Q: What does HSE06@PBE give for Ga4TeSe2S (P2/m)?
A: The theoretical minimum direct band gap is 1.455 eV.

Q: What does LDA give for a (11-20)-oriented Cd2Zn3S3Se2 surface (R3m, no. 160) (7.9 Å film)?
A: The theoretical minimum direct band gap is 1.913 eV.

Q: What does PBE give for a film, in (10-10) orientation, of AlN (about 14 Å thick)?
A: The theoretical minimum direct band gap is 2.782 eV.

Q: What does LDA give for a two-dimensional (2D) nanosheet of PtSSe (P2_1/m, no. 11) (1 layer)?
A: The theoretical minimum direct band gap is 1.653 eV.

Task: estimate the HSE06@PBE result for the (001) surface of Li4NH (I41/a) (12.3 Å film).
Answer: theoretical minimum direct band gap 2.123 eV

Task: estimate the HSE06 result for a two-dimensional (2D) nanosheet of Hf2TiS6 (C2/m, no. 12) (2 layers).
Answer: theoretical minimum direct band gap 1.431 eV

Q: What does HSE06 give for a (11-20)-oriented hexagonal-diamond Ge surface (P6_3/mmc, no. 194) (8.1 Å film, hydrogen-capped)?
A: The theoretical minimum direct band gap is 2.260 eV.

Q: What does HSE06 give for a (11-20)-oriented wurtzite HgSe surface (8.7 Å film)?
A: The theoretical minimum direct band gap is 1.467 eV.
Experimentally, bulk HgSe (F-43m) has a band gap of 0.0 eV (zero-gap material).

Q: What does HSE06@PBE give for a (10-10)-oriented cinnabar HgTe surface (P3_121, no. 152) (14.9 Å film)?
A: The theoretical minimum direct band gap is 1.405 eV.
In the lab, bulk HgTe (F-43m) shows a band gap of 0.0 eV (300 K).

Q: What does PBEsol+D3(BJ) give for a (10-10)-oriented wurtzite CdSe surface (P6_3mc, no. 186) (11.2 Å film)?
A: The theoretical minimum direct band gap is 1.141 eV.
Measurements on bulk CdSe (P63mc) find a band gap of 1.75 eV (298 K).

Q: What does HSE06@PBE give for a (100)-oriented Li2PbGeS4 surface (I-42m, no. 121) (9.7 Å film)?
A: The theoretical minimum direct band gap is 2.870 eV.

Q: What does PBEsol give for a (11-20)-oriented KInS2 surface (R-3m, no. 166) (5.8 Å film)?
A: The theoretical minimum direct band gap is 1.749 eV.

Q: What does GLLB-SC give for a two-dimensional (2D) nanosheet of SnPtS2Se2 (Pm, no. 6) (1 layer)?
A: The theoretical minimum direct band gap is 1.958 eV.

Task: estimate the HSE06@PBE result for a (010)-oriented Li3AuS2 surface (Ibam, no. 72) (16.9 Å film).
Answer: theoretical minimum direct band gap 2.711 eV

Task: estimate the PBEsol result for a (100)-oriented MgZnF4 surface (Cmmm, no. 65) (13.4 Å film).
Answer: theoretical minimum direct band gap 4.373 eV

Q: What does HSE06@PBE give for a (11-20)-oriented ZnSiN2 surface (P3m1, no. 156) (7.6 Å film)?
A: The theoretical minimum direct band gap is 2.514 eV.

Q: What does PBEsol give for a film, in (111) orientation, of SrH2 (about 10 Å thick)?
A: The theoretical minimum direct band gap is 2.781 eV.

Task: estimate the PBEsol result for a (100)-oriented TiSiO4 surface (Pmn2_1, no. 31) (4.2 Å film).
Answer: theoretical minimum direct band gap 0.600 eV

Task: estimate the PBE+D3 result for a sheet of 1T-SnSe2 (P-3m1) (4 layers) (remark: doubtful: the cell may not be fully relaxed).
Answer: theoretical minimum direct band gap 0.884 eV
When bulk SnSe2 (CdI2 type (C6), P-3m1) is measured, the smallest direct gap is 1.62 eV (direct transition, optical absorption).

Q: What does HSE06 give for MgZn2O3 (Imm2, no. 44)?
A: The theoretical minimum direct band gap is 3.099 eV.
Experimentally, MgZn2O3 (alloy, P63mc) has a band gap of 3.99 eV (film, optical transmission).

Task: estimate the HSE03 result for rock-salt SnSe (Fm-3m) (remark: doubtful: the gap is so narrow that the bands may be crossed or inverted).
Answer: theoretical minimum direct band gap 0.028 eV
In the lab, SnSe (Pnma) shows a smallest direct gap of 1.3 eV (bulk).

Q: What does LDA give for a (010)-oriented MgCdZn2S4 surface (Cm, no. 8) (5.9 Å film)?
A: The theoretical minimum direct band gap is 2.416 eV.

Q: What does HSE06@PBE give for a (0001) film of Rh2S3 (about 8 Å thick, with Ir for the outermost Rh)?
A: The theoretical minimum direct band gap is 0.762 eV.

Q: What does HSE06 give for a (010)-oriented PbTe surface (P6_3/mmc, no. 194) (11.6 Å film)?
A: The theoretical minimum direct band gap is 0.788 eV.
When bulk PbTe (rocksalt, Fm-3m) is measured, the smallest direct gap is 0.32 eV (300 K).